Simulation summary

Within HSE, the (010) face of Rh$_6$CuAl$_5$ in Cmmm (6.3 Å film) (remark: doubtful: it includes the strain energy of another functional's geometry) is found to have a surface energy of 2.33 J/m².
Within PBEsol+U, the (110) face of Fe$_2$HfF$_8$ in I-42m (3.5 Å film) is found to have a net magnetic moment of 0.73 μB per atom.
The (100) face of Au$_2$AgIn$_2$ in Pmmn (9.2 Å film) was studied in HSE, where its calculated band gap equals 0.00 eV.
O$_{\mathrm{Br}}$ in a sheet of RhTeBr (1 in 12) was studied in GGA-PBEsol, where its net spin moment of the cell equals 1 μB and its largest spin moment on one atom equals 0.375 μB.
Cu$_3$AgHf$_2$P$_4$ in Cm was studied in HSE (remark: doubtful: it includes the strain energy of another functional's geometry), where its energy of mixing from Cu2HfP2 and Ag2HfP2 in the P-3m1 structure equals 29.26 meV/atom.
Within HSE, Se$_{\mathrm{S}}$ (site 4 of 5) in Ge$_4$Sb$_4$S$_5$Te$_5$ in P1 (1 in 10) (remark: doubtful: the k-points may have missed a band edge, or a crossing of bands) is found to have a calculated gap between filled and empty levels of 0.073 eV.
Within HSE, neutral V$_{\mathrm{As}}$ in SnSi$_2$As$_4$ in P-42m (28-atom cell, from the pure elements) (remark: doubtful: it includes the strain energy of another functional's geometry) is found to have a formation energy of 1.74 eV.
As$_{\mathrm{Mo}}$ (site 1 of 2) in molybdenum mononitride in P6$_3$/mmc (1 in 16) was studied in vdW-DF-cx (remark: doubtful: it includes the strain energy of another functional's geometry), where its substitution energy equals 3.92 eV.
Within AM05, ScAuSn in P6$_3$mc is found to have a density of states within about 0.2 eV of the Fermi level of 0.239 states/eV per atom.
Pd$_8$TeS in P-4 was studied in r²SCAN, where its volume equals 16.0 Å³ per atom.
Mg2Si3O8 in C2/m was studied in SevenNet-l3i5 (machine-learned potential) (remark: without LO-TO splitting), where its highest zone-center phonon frequency equals 801 cm⁻¹.
Within N12, a neutral Ga-on-Fe antisite in Hf2FeIr2CoGa2 in P-4m2 (32-atom cell) (remark: doubtful) is found to have a density of states within about 0.4 eV of the Fermi level of 0.426 states/eV per atom, a spin polarisation near the Fermi level of -2.34 %, a net spin moment of the cell of 3.366 μB and a largest spin moment on one atom of 0.993 μB.
The (11-20) face of Sn$_2$GeSe$_3$ in P3m1 (4.1 Å film) was studied in r²SCAN, where its surface energy equals 0.15 J/m².
Ir$_{\mathrm{Pt}}$ (site 2 of 2) in FePt$_3$ in P4/mmm (1 in 24) was studied in r²SCAN, where its substitution energy equals 0.46 eV.
P$_{\mathrm{O}}$ (site 1 of 4) in Hf$_3$SnO$_8$ in P2 (1 in 16) was studied in HSE (remark: doubtful), where its substitution energy equals 8.75 eV.
Within r²SCAN, LiZrCu$_2$Au$_2$ in Imm2 is found to have a density of 10.60 g/cm³, a mean distance to the nearest neighbour of 2.654 Å, a lattice constant a of 4.956 Å, a lattice constant c of 7.170 Å, a mean distance from Cu to its 6 nearest neighbours of 2.540 Å and a mean distance from Au to its 6 nearest neighbours of 2.624 Å.
Within GGA-PBEsol, the (110) surface of IrNi3 in P4/mmm (9.2 Å film) is found to have a net magnetic moment of 0.39 μB per atom.
Ti$_7$Sn$_4$ in C2/m was studied in HSE, where its density of states within about 0.4 eV of the Fermi level equals 0.641 states/eV per atom.
Within GW (G₀W₀@PBEsol), the (100) face of BaCaTe$_4$ in P4/nbm (6.9 Å film) is found to have a calculated band gap of 2.85 eV.
Bi$_{\mathrm{Cd}}$ (site 1 of 2) in Cd$_3$ZnO$_4$ in Pmn2$_1$ (1 in 12) was studied in HSE, where its calculated widest gap near the Fermi level equals 1.603 eV and its calculated gap between filled and empty levels equals 0.000 eV. In the lab, undoped Cd3ZnO4 (alloy, Fm-3m) shows an optical gap of 2.8 eV.
Within PET-MAD-S 1.6 (machine-learned potential), Bi$_2$Te$_2$Se in P2$_1$/m is found to have a formation energy of -0.26 eV per atom. In experiments on Bi2Te2Se (R-3m), the formation enthalpy is -101.6 kJ/mol (powder, 298 K, EMF of concentration cells).
Within r2SCAN+D3(BJ), Hf$_2$PtS$_3$Se$_3$ in Cm is found to have a formation energy of -1.24 eV per atom.
The (010) face of Hf$_3$NbCN$_2$ in Imm2 (11.3 Å film) was studied in vdW-DF-cx, where its calculated band gap equals 0.00 eV.
Within BEEF-vdW, neutral In$_{\mathrm{Hf}}$ (site 2 of 2) in Hf$_2$InTe$_4$ in P2/m (28-atom cell, from the pure elements) (remark: doubtful: it includes the strain energy of another functional's geometry) is found to have a formation energy of 1.32 eV.
Within vdW-DF-cx, neutral Se$_{\mathrm{Pb}}$ (next to 5 S and 1 Se) in Pb$_2$SSe in P4/nmm (32-atom cell, from the pure elements) (remark: doubtful: it includes the strain energy of another functional's geometry) is found to have a formation energy of 2.81 eV.
Neutral B$_{\mathrm{i}}$ in Zr$_6$C$_5$ in C2/m (33-atom cell) was studied in HSE, where its density of states within about 0.4 eV of the Fermi level equals 0.195 states/eV per atom.
Within r²SCAN, ε1-copper germanide is found to have a density of states within about 0.4 eV of the Fermi level of 0.250 states/eV per atom.
Au$_{\mathrm{Pd}}$ (site 3 of 4) in Ti$_2$Pd$_9$Ge in P4/mmm (1 in 36) was studied in SCAN+rVV10, where its density of states within about 0.4 eV of the Fermi level equals 0.334 states/eV per atom.
Bi$_{\mathrm{In}}$ in Sc$_3$InS in R-3m (1 in 7) was studied in vdW-DF3-opt1, where its density of states within about 0.4 eV of the Fermi level equals 0.790 states/eV per atom.
Within GGA-PBEsol, In$_{\mathrm{Pd}}$ in TiPdNi$_4$ in F-43m (1 in 4) is found to have a substitution energy of -0.41 eV.
Zn substituting for Ca in Ca2Ta2O7 in Fd-3m (1 in 8) was studied in SevenNet-l3i5 (machine-learned potential), where its substitution energy equals 3.79 eV.
N$_{\mathrm{C}}$ (next to 1 Nb and 5 Ti) in Ti$_3$Nb$_2$C$_4$ in C2/m (1 in 12) was studied in r²SCAN, where its lattice constant a equals 10.21 Å, its lattice constant b equals 3.099 Å, its lattice constant c equals 7.545 Å, its mean distance from the doped site to its 6 nearest neighbours equals 2.160 Å and its change in volume per atom equals -0.673 %.